First-principles data

When vacancy-ordered double perovskite Cl6Cs2Hf is calculated with PW91, the mean atomic volume is 34.1 Å³ per atom.
We ran GGA-PBEsol on WMoN3F3 (space group Cm) (-2.4% biaxial strain in the (100) plane) and found that its maximum first-shell N–neighbour separation r_max is 1.849 Å and its out-of-plane strain ε⊥ for the (100) orientation is 0.620 %.
When CuIn2O4 (space group I4/mmm) is calculated with revTPSS, the electronic density of states near the Fermi level (within about 0.2 eV) is 0.104 states/eV per atom.
When NbSi (space group Cmmm) is calculated with GGA-PBEsol, the electronic density of states near the Fermi level (within about 0.2 eV) is 0.517 states/eV per atom and the average vF is 7.136 10⁵ m/s.
When NiV2O6 (space group P-1) is calculated with PBE+U, the formation enthalpy is -2.09 eV/atom.
We ran SevenNet-l3i5 (machine-learned potential) on AlGa3In2P6 (space group P3m1) and found that its formation enthalpy is -0.37 eV/atom.
When HfNb2O6 (space group C222) is calculated with PET-OMat-S (machine-learned potential) (remark: without LO-TO splitting), the highest Γ-point phonon frequency is 895 cm-1.
We ran PBE+D3(BJ) on CdMgO3Sn (space group P4mm) (at 4 GPa) and found that its hole effective mass (harmonic mean over directions) is 0.647 m0.
We ran r2SCAN meta-GGA on CHf4N3 (space group R-3m) and found that its calculated energy band gap is 0.00 eV.
When hcp Tl (-1% biaxial strain in the (0001) plane) is calculated with GGA-PBEsol (remark: doubtful: the k-mesh, or the interpolation on it, may be too coarse), the mean atomic volume is 29.0 Å³ per atom. As measured, unstrained Tl (P63/mmc) has a volume of 28.04 Å³/atom (5 K, diffraction).
We ran r2SCAN meta-GGA on C5GeSi4 (space group R3m) and found that its hole effective mass (harmonic mean over directions) is 0.505 m0.
When As2Cd2Eu (space group P-3m1) (on the lattice of BaCd2As2) is calculated with LDA (VWN) (remark: doubtful), the electronic density of states near the Fermi level (within about 0.2 eV) is 0.203 states/eV per atom and the spin polarization near the Fermi level is 82.37 %.
When L10 FeNi (space group P4/mmm) (+1% biaxial strain in the (001) plane) is calculated with AM05, the total magnetic moment per atom is 1.59 Bohr magnetons per atom. When unstrained Fe0.5Ni0.5 (alloy, Fm-3m) is measured, the saturation moment per atom is 1.69 μB (experimental value quoted from Swartzendruber et al.).
We ran revPBE on Ge2SbGaTe5 (space group P3m1) (-0.75% biaxial strain in the (0001) plane) and found that its electronic density of states near the Fermi level (within about 0.2 eV) is 0.299 states/eV per atom.
When ClCsO3 (space group P2_1/m) is calculated with DFT-LDA, the mean atomic volume is 19.9 Å³ per atom. As measured, ClCsO3 (R3m) has a volume of 19.67 Å³/atom (298 K, diffraction).
When hcp Co is calculated with MEAM (force field), the elastic stiffness c44 is 68.78 GPa. In the lab, Co (P63/mmc) shows a C44 of 75.3 GPa (hcp, single crystal, 298 K).